First-principles data

* tetragonal Ag2 Ga1 In1 Te4 (space group I-4, #82), under 4 GPa pressure: HSE06 (remark: without LO-TO splitting) highest zone-center phonon 222 cm⁻¹
* tetragonal Co2 Sr1 Zr1 (space group P4/mmm, #123): r²SCAN calculated band gap 0.00 eV
* trigonal Cd1 Mg3 Te8 Zn4 (space group P3m1, #156): PET-OMAD-S (machine-learned potential) (remark: without LO-TO splitting) highest zone-center phonon 283 cm⁻¹
* NaGaBr3 (space group C2/m): DD-r2SCANH calculated smallest direct gap 5.930 eV
* rhombohedral Cs1 F2 K1 (space group R-3m, #166): PBEsol calculated band gap 5.80 eV
* delafossite AgAlO2 (space group R-3m, #166): r2SCAN+rVV10 volume 10.9 Å³ per atom; vs expt.: AgAlO2 (P63/mmc): volume = 11.09 Å³/atom (diffraction)
* CsPbCO3F (space group P-6m2), +1.5% biaxial strain in the (0001) plane: PBEsol+SOC (remark: without LO-TO splitting) highest zone-center phonon 1398 cm⁻¹; vs expt.: unstrained CsPbCO3F (P-6m2): highest zone-centre phonon = 1407 cm⁻¹ (vibrational spectroscopy)
* monoclinic C1 Hg1 N2 (space group P21/c, #14), +2.4% [001] uniaxial strain: rVV10 lowest optical phonon at the zone centre (negative if imaginary) 32.66 cm⁻¹
* monoclinic H1 K1 O2 Se1 (space group P21/m, #11), constrained to the KSeO2F lattice: HSE06 (remark: without LO-TO splitting) highest zone-center phonon 2043 cm⁻¹
* monoclinic Au1 O2 Sr1 (space group C2/m, #12): DSH calculated band gap 3.32 eV
* orthorhombic K1 Li1 O1 (space group Cmce, #64): r2SCAN+D3(BJ) calculated band gap 3.48 eV
* tetragonal Cd1 S1 (space group P42/mnm, #136), -3.6% [110] uniaxial strain: WC calculated band gap 1.01 eV; vs expt.: unstrained Cd1 S1 (phase not stated): band gap = 2.4 eV (bulk macrocrystals)
* triclinic O8 Pb1 Sn5 (space group P-1, #2): r²SCAN (remark: doubtful: it includes the strain energy of another functional's geometry) formation energy -1.40 eV per atom
* orthorhombic Au1 Rh1 V1 W1 (space group Pmmm, #47): mBEEF volume 14.4 Å³ per atom
* monoclinic O2 Pb1 (space group C2/m, #12), +1% [010] uniaxial strain: PET-OMat-S (machine-learned potential) (remark: without LO-TO splitting) highest zone-center phonon 575 cm⁻¹; vs expt.: unstrained O2 Pb1 (P42/mnm): highest zone-centre phonon = 653 cm⁻¹ (Raman)
* tetragonal Ba1 Bi1 Rb1 (space group P4/nmm, #129): PET-OMat-S+D3(BJ) (machine-learned potential) lowest optical phonon at the zone centre (negative if imaginary) 42.09 cm⁻¹, mean lattice thermal conductivity at 300 K 1.102 W/(m K), lattice thermal conductivity across the c axis at 300 K 1.211 W/(m K), lattice thermal conductivity along the c axis at 300 K 0.883 W/(m K), mean lattice thermal conductivity at 300 K with a single isotope of each element 1.103 W/(m K)